Q: What does GGA-PBEsol give for a (10$\bar{1}$0) surface slab of Mg$_2$Eu (roughly 11 Å in thickness, outermost Eu sites occupied by Sr)?
A: The net moment is 1.23 μB per atom.

Q: What does GGA-PBEsol give for a (100) slab of tetragonal ordered CuIn$_{0.5}$Al$_{0.5}$S$_2$ in I$\bar{4}$2m (film thickness 8.1 Å)?
A: The ionization potential is 4.97 eV.

Task: estimate the r²SCAN+D3(BJ) result for a sheet of LuHCl in R-3m (2 layers) (remark: doubtful).
Answer: work function 3.04 eV

Task: estimate the r²SCAN result for substitutional silver on the rhodium site (Ag$_{\mathrm{Rh}}$) in cubic Y$_4$RhAl in F$\bar{4}$3m (1 in every 4 substituted).
Answer: lattice constant a 13.59 Å, mean distance from the doped site to its 6 nearest neighbours 2.943 Å and change in volume per atom 1.569 %

Q: What does PBEsol+DMFT give for orthorhombic MnGa$_6$ in Cmcm?
A: The largest lasting moment of a d shell in the paramagnet is 0.328 μB and the largest instantaneous moment of a d shell is 2.014 μB.

Task: estimate the r²SCAN+rVV10 result for the (110) surface of Nb2IrPd in P4/mmm (6.0 Å film).
Answer: surface energy 2.71 J/m²

Task: estimate the GGA-PBEsol result for monoclinic Y$_3$GeTe$_2$ in C2/m.
Answer: theoretical band gap 0.00 eV

Task: estimate the SevenNet-0 (machine-learned potential) result for substitutional carbon on the gallium site (C$_{\mathrm{Ga}}$) in hexagonal YGaO$_3$ in P6$_3$cm (1 in every 6 substituted).
Answer: substitution energy 3.69 eV

Task: estimate the r²SCAN result for a neutral phosphorus monovacancy (V$_{\mathrm{P}}$) (site 5 of 5) in rhombohedral InGa$_6$P$_5$As$_2$ in R3m (42-atom simulation cell).
Answer: mean outward shift of the defect site's first shell of neighbours -0.151 Å and largest shift of a host atom 0.357 Å

Task: estimate the r²SCAN result for GdVO4 in I41/amd.
Answer: largest spin moment on one atom 6.879 μB

Experiment gives Ga2SeTe2 (defect zincblende, vacancies without long-range order, F-43m) a band gap of 1.27 eV (optical transmission and reflectance).
Q: What does r²SCAN give for monoclinic Ga$_2$SeTe$_2$ in Cc?
A: The theoretical band gap is 1.56 eV.

Task: estimate the PET-MAD-S 1.6 (machine-learned potential) result for a (110) slab of tetragonal RhPt$_5$Pd$_4$ in P4/mmm (film thickness 3.9 Å).
Answer: surface energy 2.04 J/m²

Task: estimate the rSCAN result for substitutional tin on the gallium site (Sn$_{\mathrm{Ga}}$) in orthorhombic ordered In$_{0.25}$Ga$_{0.25}$Al$_{0.5}$P in P222$_1$ (1 in every 4 substituted).
Answer: theoretical widest gap near the Fermi level 1.661 eV and theoretical gap between filled and empty levels 0.000 eV

Q: What does r²SCAN+rVV10 give for RuRhNiAl3 in P4mm?
A: The density of states within about 0.4 eV of the Fermi level is 0.297 states/eV per atom.

Q: What does r²SCAN+rVV10 give for rhombohedral ZnAlAsS in R3m?
A: The hole mass (harmonic mean over directions) is 0.300 m_e.

Q: What does PBEsol+DMFT give for a (100) slab of orthorhombic Co$_3$Al$_2$B$_2$ in Cmmm (film thickness 5.8 Å)?
A: The largest lasting moment of a d shell in the paramagnet is 1.147 μB, the largest instantaneous moment of a d shell is 1.644 μB and the mass enhancement of the quasiparticles is 2.216.

Q: What does MN15-L give for V5B2C in I4/mcm?
A: The density of states within about 0.4 eV of the Fermi level is 0.420 states/eV per atom.

Q: What does GGA-PBEsol give for a (100) slab of tetragonal CaRhSiN in P4/nmm (film thickness 7.7 Å)?
A: The surface energy is 1.47 J/m².

Q: What does r²SCAN+D3(BJ) give for monoclinic Sn$_3$S$_2$Se$_4$ in C2/m?
A: The mean spacing of the layers is 6.172 Å.

Task: estimate the r²SCAN result for substitutional cadmium on the thallium site (Cd$_{\mathrm{Tl}}$) in cubic perovskite MgTlF$_3$ (1 in every 8 substituted).
Answer: lattice constant a 4.071 Å, mean distance from the doped site to its 12 nearest neighbours 2.852 Å and change in volume per atom -0.696 %

Task: estimate the r²SCAN+SOC result for a (100) slab of monoclinic WMo$_2$Al$_8$ in C2/m (film thickness 4.5 Å).
Answer: density of states within about 0.2 eV of the Fermi level 0.480 states/eV per atom

Task: estimate the HISS result for a neutral ruthenium monovacancy (V$_{\mathrm{Ru}}$) in cubic TaRuCoZn in F$\bar{4}$3m (32-atom simulation cell).
Answer: density of states within about 0.4 eV of the Fermi level 0.214 states/eV per atom

Task: estimate the TASK result for Ca3PdAl3Ge2 in P-62m.
Answer: theoretical band gap 0.00 eV

Task: estimate the GGA-PBEsol result for substitutional gallium on the aluminum site (Ga$_{\mathrm{Al}}$) (site 6 of 9) in trigonal Pt$_4$Cu$_2$Al$_9$ in P3m1 (1 in every 27 substituted).
Answer: substitution energy 0.40 eV

Q: What does r²SCAN give for a neutral aluminum monovacancy (V$_{\mathrm{Al}}$) in hexagonal Y$_3$FeAl$_3$Sn$_2$ in P$\bar{6}$2m (27-atom simulation cell)?
A: The density of states within about 0.4 eV of the Fermi level is 0.480 states/eV per atom.

Task: estimate the HSE06 result for substitutional titanium on the hafnium site (Ti$_{\mathrm{Hf}}$) (6-fold site) in Ti2Ni-type Hf$_2$Rh (1 in every 16 substituted).
Answer: density of states within about 0.4 eV of the Fermi level 0.640 states/eV per atom

Q: What does r²SCAN give for substitutional silicon on the aluminum site (Si$_{\mathrm{Al}}$) in rhombohedral CaScAu$_4$Al$_2$ in R$\bar{3}$m (1 in every 8 substituted)?
A: The density of states within about 0.4 eV of the Fermi level is 0.387 states/eV per atom.

Task: estimate the PBEsol+SOC result for a neutral aluminum monovacancy (V$_{\mathrm{Al}}$) (site 2 of 3) in rhombohedral GaAl$_5$P$_6$ in R3 (48-atom simulation cell) (remark: doubtful: the moment doesn't fit the electron count, so bands are partly filled on this k-mesh).
Answer: net spin moment of the cell 2.651 μB, largest spin moment on one atom 0.223 μB and largest orbital moment on one atom, in size 0.001 μB

Q: What does HSE06 give for a (100) slab of tetragonal RbCl$_2$ in I4/mmm (film thickness 9.0 Å)?
A: The surface energy is 0.23 J/m².

Q: What does BEEF-vdW give for Sb substituting for Te in KAuTe2 in P4/mbm (1 in 16)?
A: The net spin moment of the cell is 1 μB and the largest spin moment on one atom is 0.249 μB.

Task: estimate the HSE06 result for a (100) slab of orthorhombic HfWTi$_2$O$_8$ in Cmmm (film thickness 9.9 Å).
Answer: theoretical band gap 0.00 eV

Q: What does r²SCAN give for a (010) slab of triclinic PdGaF$_6$ in P$\bar{1}$ (film thickness 7.5 Å)?
A: The work function is 9.21 eV.